First-principles data

According to transition-state theory on ωB97M-V//r²SCAN+rVV10 with a CCSD(T) cluster correction, the etch step (*Si)SiHF2 + HF(g) + H2O(g) → *SiH + H2O(g) + SiHF3(g) (HF breaking the last Si-Si back bond, with H2O as the proton's relay) on (111) surface of silicon with one H atop every top-layer Si atom (A = 1.15 nm² per surface cell) (remark: r2SCAN+rVV10 missed its lab check on barriers) has a base-10 logarithm of the forward rate constant in s⁻¹ at 25 °C, with the adsorbed state as the initial state of -11.0, a base-10 logarithm of the forward rate constant in s⁻¹ at 250 °C, with the adsorbed state as the initial state of -1.7 and a base-10 logarithm of the forward rate constant in s⁻¹ at 600 °C, with the adsorbed state as the initial state of 3.2.
At the LAK on r²SCAN geometries level, a Zn atom (neighbours O at 1.86, 1.99, 2.05 and 2.11 Å; nearest metal Zn at 2.82 Å; 3.46 Å from the defect) at an O vacancy holding two H (charge +1; as two H on metals; the missing O was bonded to 2 Ga and 1 Zn; nearest metals Ga at 1.7 Å, Zn at 1.8 Å, Ga at 2.9 Å, Zn at 3.5 Å and Zn at 3.5 Å) in amorphous Ga-Zn oxide (Ga:Zn = 1:5) (remark: a learned potential made the glass; the isotropic part lacks core polarization; this form is never the stable one in HSE06) shows a contact hyperfine coupling to the Zn-67 nucleus of -0.4 MHz, a principal ⁶⁷Zn hyperfine coupling constant of smallest magnitude of -1.3 MHz, a principal ⁶⁷Zn HFCC (middle in magnitude) of -1.6 MHz and a principal value of A(⁶⁷Zn) with the largest magnitude of 1.7 MHz.
According to scalar-relativistic r²SCAN, a pair of neutral Si and Mo atoms in vacuum (for the lowest-energy unrestricted determinant found) has a number of unpaired electrons (nα − nβ) at r = 0.2 Å of 2, a number of unpaired electrons (nα − nβ) at r = 0.25 Å of 2, a number of unpaired electrons (nα − nβ) at r = 0.3 Å of 2, a number of unpaired electrons (nα − nβ) at r = 0.35 Å of 2, a number of unpaired electrons (nα − nβ) at r = 0.4 Å of 0.00 and a number of unpaired electrons (nα − nβ) at r = 0.45 Å of 0.00.
At the ωB97X-D3(BJ) level, gaseous IrCp(C4H6)⁺ (doublet, cation of: (butadiene)(cyclopentadienyl)iridium) shows a zero-point vibrational energy (ZPVE) of 4.774 eV.
At the DFT (r2SCAN) level, a single added Ru atom in borophosphosilicate glass of composition B:P:Si = 3:2:14 (net charge +1, mean of the cells) (remark: the glass is a bond-switching model) shows a Ru Bader charge, transition-state configuration of migration of 0.82 e, a total magnetisation at the diffusion saddle point of 3 μ_B, a Ru nearest-neighbor distance at the top of the migration barrier of 2.29 Å and a network deformation energy of the glass in the activated state of the diffusion hop of 0.50 eV.
According to scalar-relativistic LDA, a pair of neutral Be and C atoms in vacuum (lowest state found, referenced to the free atoms) (remark: not checked against measurements) has a two-body interaction energy at 0.6 Å separation of 45.91 eV, a two-body interaction energy at 0.7 Å separation of 29.66 eV, a two-body interaction energy at 0.8 Å separation of 19.01 eV, a two-body interaction energy at 0.9 Å separation of 11.52 eV, a two-body interaction energy at 1 Å separation of 6.447 eV and a two-body interaction energy at 1.1 Å separation of 2.795 eV.
At the r²SCAN on r²SCAN+rVV10 geometries level, intact adsorbed hexafluoroacetylacetone (enol) on bare Cu(111) surface (at a coverage of 1.14/nm²) shows a Φ (with adsorbate) of 5.22 eV.
At the PBEsol + Boltzmann transport with a constant relaxation time level, Au1 Ga1 Hf1 (P-6m2) (r2SCAN-optimized geometry) (remark: the same calculation in r2SCAN missed its lab check on Hall coefficients for a constant mean free path; the mean Hall coefficient's sign depends on the scattering that is assumed) shows a weak-field ordinary Hall coefficient at 295 K with the magnetic field along the a axis of 12.7 ×10⁻¹⁰ m³/C, a normal Hall coefficient at 295 K in a weak magnetic field parallel to c (negative for n-type conduction) of 33.9 ×10⁻¹⁰ m³/C and a direction-averaged ordinary low-field Hall coefficient RH at 295 K (negative for electrons) of 19.7 ×10⁻¹⁰ m³/C.
According to r²SCAN molecular dynamics, one impact of a neutral 15 eV Ar atom on pristine Ru(0001) (incident along the normal, aimed at a point 0.1 Å from the middle of the widest gap between the top atoms, on a line that passes 1.46 Å from Ru at the top and 1.58 Å from Ru at the top, slab at 0 K, at the moment of the greatest force on the projectile) (remark: one trajectory, not a mean) has a F_projectile of 19.4 eV/Å, an internuclear distance between the projectile and the closest Ru atom of 1.83 Å, a height of the topmost host atom minus that of the projectile of -0.94 Å and an E_kin,proj of 3.06 eV.
At the DFT (r2SCAN) level, A15 trimolybdenum silicide (Pm-3n) shows a cell length a of 4.884 Å. As measured, it has a = 4.89 Å.
According to RPBE//rev-vdW-DF2, adsorbed cyclo[CCCHCHCH] on the Al-terminated θ-CuAl2(001) surface (remark: the same calculation in rev-vdW-DF2 missed its lab check; the surface itself rearranges) has a formation energy with CH4(g) and H2(g) as reference states of 6.76 eV.
According to HSE06 (partly with r²SCAN force constants) + T-matrix, a Cr-for-C substitution (CrC) in 4H-carborundum (off-site Cr_C(k) center in the 4H lattice, similar to a vacancy-interstitial complex, q = +1, spin state 2S = 3) (remark: not checked against measurements; the defect's scattering is probably a little low; a weak resonance can come from the cell's size; leaves out scattering by the defect's spin or reorientation; from a small supercell, whose images affect the defect strongly) has a resonance frequency for phonon scattering of 4.5 THz.
At the ωB97X-D3(BJ) level, the silylation channel of the gas-phase InCl3 + SiHCl3 reaction leading to In(SiCl3)Cl2 + HCl shows an entropy of reaction at 298 K and 1 bar of -6.1 J/(mol K) and a change in zero-point energy on reaction of -6.3 kJ/mol.
According to PBE0-D3(BJ)//ωB97X-D3(BJ), the gas-phase electron-impact dissociative ionization e + CH2BrI → CH2I⁺ + Br + 2e has a reaction threshold energy from thermochemistry at 0 K of 11.18 eV.
At the LAK on r²SCAN geometries level, R3m-structured InGaZnO4 with 7.7×10²⁰ Ti atoms per cubic centimeter in place of 6.25% of its Ga atoms (Ga and Zn on separate crystal planes, periodically arranged neutral dopants, cell fixed to the undoped r2SCAN one, spin-orbit interaction omitted) (remark: not checked against measurements) shows a Fermi level relative to the conduction band minimum in the rigid-band model of the undoped host with the same number of electrons of 0.971 eV and a N(EF) of the undoped host with rigid bands filled to the same electron concentration of 1.5e+21 per eV per cm³.
At the r²SCAN+rVV10 level, a free-standing Hf0.5Zr0.5O2 slab (parent phase: tetragonal P42/nmc, orientation: (101), cation layers: 5) (indexing cell: 3.6 × 3.6 × 5.2 Å, cation order: alternating Hf/Zr planes, H2O coverage: 2 per 45 Å² cell on each face) (remark: this method missed its lab check; it may have no barrier to the lower form; only metastable) shows a surface energy γ (mean of both faces, relative to the crystal and free H2O at 0 K) of 0.4 J/m2 and an E_ads per H2O on the clean slab (negative if exothermic) of -1.489 eV.